Simulation summary

[r²SCAN] SiGe5N8 (Pm, no. 6), +0.8% biaxial strain in the (001) plane: a = 8.030 angstrom, length of lattice vector b = 3.076 angstrom, lattice parameter c = 7.959 angstrom, ρ_calc = 4.921 g/cm3, average nearest-neighbor distance = 1.810 angstrom, shortest bond length from Si to its first coordination sphere = 1.735 angstrom
[rVV10] MoWTe4 (P-6m2, no. 187): a = 3.598 angstrom, lattice parameter c = 14.24 angstrom, ρ_calc = 8.219 g/cm3, average nearest-neighbor distance = 2.767 angstrom
[GGA-PBEsol] TiPt7Si5Ge3 (Pm), +1.5% uniaxial strain along [100]: a = 6.139 angstrom, length of lattice vector b = 3.614 angstrom, lattice parameter c = 11.17 angstrom, ρ_calc = 11.87 g/cm3, average nearest-neighbor distance = 2.461 angstrom, shortest bond length from Pt to its first coordination sphere = 2.384 angstrom
[GGA-PBEsol] Cr2ZnO4 (I41/amd, no. 141), +1.5% biaxial strain in the (001) plane: a = 5.983 angstrom, lattice parameter c = 7.996 angstrom, ρ_calc = 5.415 g/cm3, average nearest-neighbor distance = 1.971 angstrom, shortest bond length from Cr to its first coordination sphere = 1.981 angstrom, maximum first-shell Cr–neighbour separation r_max = 1.991 angstrom [measured: unstrained Cr2ZnO4 (Fd-3m): density 5.367 g/cm³; unstrained Cr2ZnO4 (I41/amd): a = 5.888, c = 8.309 Å (5.4 K, synchrotron X-ray powder diffraction)]
[GGA-PBEsol] ScAlO3 (R3c): a = 5.067 angstrom, lattice parameter c = 13.17 angstrom, ρ_calc = 4.082 g/cm3, average nearest-neighbor distance = 1.913 angstrom, shortest bond length from O to its first coordination sphere = 1.878 angstrom, maximum first-shell O–neighbour separation r_max = 2.189 angstrom [measured: ScAlO3 (perovskite, Pnma): density 4.28 g/cm³]
[PBE+U] NiAg2NaF6 (P1, no. 1): a = 5.633 angstrom, length of lattice vector b = 5.683 angstrom, lattice parameter c = 6.020 angstrom
[GGA-PBE] CrMgK2F6 (I4/mmm, no. 139), at 5 GPa: a = 5.583 angstrom, lattice parameter c = 8.546 angstrom, ρ_calc = 3.347 g/cm3, average nearest-neighbor distance = 2.131 angstrom, shortest bond length from Mg to its first coordination sphere = 1.948 angstrom, maximum first-shell Mg–neighbour separation r_max = 1.975 angstrom
[GGA-PBEsol] Zn2CdO3 (Cm, no. 8), -1.5% uniaxial strain along [100]: a = 11.98 angstrom, length of lattice vector b = 3.346 angstrom, lattice parameter c = 8.104 angstrom, ρ_calc = 6.141 g/cm3, average nearest-neighbor distance = 2.001 angstrom, shortest bond length from Zn to its first coordination sphere = 1.949 angstrom
[GGA-PBEsol] SiGe7 (P3m1, no. 156), -3% uniaxial strain along [0001]: a = 4.015 angstrom, lattice parameter c = 12.69 angstrom, ρ_calc = 5.030 g/cm3, average nearest-neighbor distance = 2.413 angstrom, shortest bond length from Si to its first coordination sphere = 2.365 angstrom, maximum first-shell Si–neighbour separation r_max = 2.424 angstrom
[GGA-PBE] Au2BiSbS4 (Cc), +1% uniaxial strain along [001]: a = 18.76 angstrom, length of lattice vector b = 4.211 angstrom, lattice parameter c = 14.39 angstrom, ρ_calc = 5.189 g/cm3, average nearest-neighbor distance = 2.395 angstrom, shortest bond length from Bi to its first coordination sphere = 2.540 angstrom
[r²SCAN] Cu6MoNb (P-6m2, no. 187), at 2 GPa: a = 5.359 angstrom, lattice parameter c = 4.128 angstrom, ρ_calc = 9.221 g/cm3, average nearest-neighbor distance = 2.563 angstrom, shortest bond length from Nb to its first coordination sphere = 2.627 angstrom, maximum first-shell Nb–neighbour separation r_max = 2.680 angstrom
[r²SCAN] TiO2 (P6222, no. 180): a = 5.710 angstrom, lattice parameter c = 6.274 angstrom, ρ_calc = 2.245 g/cm3, average nearest-neighbor distance = 1.808 angstrom [measured: TiO2 (phase not stated): density 4.26 g/cm³ (theoretical density)]